{"formula": "hexagonal YMn6Sn4Ge2", "sg": "P6/mmm, #191", "xc": "r²SCAN", "total magnetic moment per atom [μB per atom]": 0.00, "observed": "saturation moment per atom = 0.9846 μB (hexagonal, Ge on 2c, single crystal, 1.8 K, DC magnetization)"}
{"formula": "tetragonal Ti2VRh", "sg": "P4/mmm, #123", "xc": "r²SCAN", "total magnetic moment per atom [μB per atom]": 0.00}